First-principles data

Task: estimate the r²SCAN result for the (331) surface of Ti2MnCu (Fm-3m) (no spin).
Answer: E_surf 2.4 J/m^2

Task: estimate the PBEsol result for SnAuCu(110) surface (I4/mmm).
Answer: work function Φ 4.5 eV

Q: What does r2SCAN+D4 give for C6N4 (P21/c)?
A: The shear modulus μ is 5 GPa and the Young's modulus of elasticity is 13 GPa.

Q: What does r²SCAN give for Ni4ThDy(110) surface (Pmmm)?
A: The E_surf is 1.5 J/m^2.

In experiments on Ca3Al2O6 (Pm-3m), the volume is 13.43 Å³/atom (diffraction).
Task: estimate the r²SCAN result for Ca3Al2O6 (I4/mmm).
Answer: volume per atom 11 A^3/atom

Q: What does r²SCAN give for Os3Mn5 (Cmmm)?
A: The density is 13.04 g cm⁻³, the formation energy ΔEcp relative to the most competing phases is 46 meV per atom, the cohesion energy is 5.14 eV/atom and the DOS at the Fermi level is 0.56 per eV per atom.

Task: estimate the HSE06 result for Ni4Li3SbO8 (C2/m).
Answer: highest magnetic moment on any atom 1.69 μB, magnetisation μ0M 0.31 T and energy gain of the FM state over the most stable alternative spin configuration -48 meV per magnetic atom

Q: What does HSE06 give for NbCoO4 (C2/m)?
A: The calculated lowest direct bandgap is 3.36 eV.

Task: estimate the the RPA on the volume (on r2SCAN's orbitals) result for Fe2LaH6 (P6/mmm).
Answer: volume in the random-phase approximation 8.57 A^3/atom

Q: What does PBEsol give for Ti3GeN2(10-11) surface (P63/mmc)?
A: The E_surf is 1.9 J/m^2.

Q: What does r²SCAN give for Bi2O6S(10-1) surface (C2/c)?
A: The E_surf is 0.4 J/m^2.

Q: What does r2SCAN+rVV10 give for Sn4TeSe3 (Pm)?
A: The volume per atom is 29 A^3/atom.

Task: estimate the r²SCAN result for Fe2Ca3O7 (Cmc21).
Answer: density 4.22 g cm⁻³, formation energy ΔEcp relative to the most competing phases 2 meV per atom, cohesion energy 5.39 eV/atom and DOS at the Fermi level 0.16 per eV per atom

Q: What does the RPA on formation and cohesion (on r2SCAN's orbitals) give for Rh6Ti2B (Fm-3m) (remark: from hcp Ti)?
A: The E_f (RPA) is -0.68 eV/atom.

When Zn2SiO4 (willemite, R-3) is measured, the density is 3.9 g/cm³.
Q: What does r²SCAN give for Zn2SiO4 (R-3) (no spin)?
A: The density is 4.26 g cm⁻³ and the cohesion energy is 4.97 eV/atom.

Task: estimate the diffusion Monte Carlo on cohesion (with LDA's fixed nodes, against r2SCAN) result for K3AlSb2 (Ibam).
Answer: DMC correction to E_coh 0.03 eV/atom

Task: estimate the AFQMC on cohesion (with the RPA's size correction) result for AlAsO4 (I-4).
Answer: atomisation energy per atom calculated with AFQMC 5.18 eV/atom and ratio of the correlation contribution to the total cohesive energy 39.1 %

Task: estimate the r²SCAN result for Fe4Li8O11 (P1).
Answer: calculated electronic band gap 0.9 eV

Q: What does r2SCAN+rVV10 give for (NH4)2Cu(C2O4)2 (P21/c)?
A: The density is 2.17 g cm⁻³, the formation energy ΔEcp relative to the most competing phases is 60 meV per atom and the cohesion energy is 4.64 eV/atom.

Task: estimate the r2SCAN+U result for Ti4Rb2O9 (C2/m).
Answer: magnetization M 0.0 Bohr magnetons per atom

Task: estimate the r²SCAN result for HfScSi2(001) surface (Amm2).
Answer: E_surf 1.7 J/m^2

Experimentally, V2AlC (P63/mmc) has a density of 4.87 g/cm³ (theoretical density from lattice parameters).
Task: estimate the r²SCAN result for V2AlC MAX phase (P63/mmc).
Answer: density 4.95 g cm⁻³, formation energy ΔEcp relative to the most competing phases -36 meV per atom, cohesion energy 5.73 eV/atom and DOS at the Fermi level 0.59 per eV per atom

Q: What does AFQMC on cohesion (with the RPA's size correction) give for AgLiF2 (R-3m)?
A: The atomisation energy per atom calculated with AFQMC is 3.65 eV/atom and the ratio of the correlation contribution to the total cohesive energy is 37 %.

Q: What does r2SCAN+U+rVV10 give for VCaO2 (R-3m)?
A: The magnetization M is 0.0 Bohr magnetons per atom.